r2SCAN meta-GGA gives monoclinic strontium acetylide a volume of 19.3 Å^3/atom. As measured, it has a volume of 19.25 Å³/atom (diffraction). r²SCAN+rVV10 gives the (001) surface of Sr3Sn4Se [I4/mcm] an ionization potential of 2.82 eV. r2SCAN meta-GGA gives Y2AuAlO5 [No. 187] a volumetric mass density of 6.44 g cm⁻³, an energy relative to competing phases of 93 meV per atom and a cohesive energy Ec of 6.31 eV/atom. r2SCAN meta-GGA gives Mn4Si3P [No. 146] a rigidity modulus of 113 GPa and a tensile modulus of 281 GPa. HSE06+D3 predicts that Bi2O(SeO3)2 [No. 2] has a theoretical smallest valence-to-conduction band separation at the same k-point of 4.06 eV, a theoretical band gap with SOC of 3.63 eV, a volumetric mass density of 6.81 g cm⁻³ and an energy relative to competing phases of 31 meV per atom. the study of doping limits (r²SCAN+rVV10, against HSE06's band edges) gives RbAc4Sb3S2 [No. 160] a p-type dopability limit above the valence band edge of -0.03 eV and a depth of the n-type pinning level below the bottom of the conduction band of -0.78 eV. r2SCAN meta-GGA gives RhB8 [No. 164] a volume of 7.5 Å^3/atom. r2SCAN meta-GGA predicts that FeGa7N8 [P3m1] has a volumetric mass density of 5.94 g cm⁻³ and a cohesive energy Ec of 4.46 eV/atom.